Computed values

LDA run on Ga2 In1 N6 Sc3 [P3m1], -1.2% (0001) biaxial strain finished: calculated Eg (direct) = 1.390 eV
B3LYP run on Al1 As1 P1 Sc1 [Pmn21], in the unit cell of InAlPAs finished: calculated Eg (direct) = 2.927 eV
PBEsol run on Ag1 Br1 Cl1 Na1 [P3m1] finished: calculated Eg (direct) = 1.899 eV
rev-vdW-DF2 run on Hf1 S1 Se1 [R3m] finished: calculated Eg (direct) = 0.949 eV
r2SCANh run on ScGe2SbSe5 [P3m1], -2.25% biaxial strain in the (0001) plane finished: calculated Eg (direct) = 1.145 eV
PBE+D3(BJ) run on ceria (CeO2) [Fm-3m], -1% uniaxial strain along [110] finished: calculated Eg (direct) = 2.164 eV [observed: unstrained CeO2 (cubic fluorite, Fm-3m): smallest direct gap = 3.27 eV (powder, UV-vis absorption)]
HSE06@PBE run on Sr2WTeO8 [I-4] finished: calculated Eg (direct) = 4.900 eV
HSEsol run on Y3Sc4N7 [R-3m], R-3m order with 29% unlike pairs finished: calculated Eg (direct) = 1.657 eV
HSEsol run on HP3-SiS2 finished: calculated Eg (direct) = 4.010 eV
GW (G₀W₀@PBE) run on cubic CsPbBr3 [Pm-3m], at 0.5 GPa finished: calculated Eg (direct) = 2.616 eV
LDA run on Cu1 La1 O1 Se1 [P4/nmm] finished: calculated Eg (direct) = 1.400 eV [observed: band gap = 2.8 eV (ZrCuSiAs type)]
revPBE run on As1 In3 P2 [I-4m2] finished: calculated Eg (direct) = 0.530 eV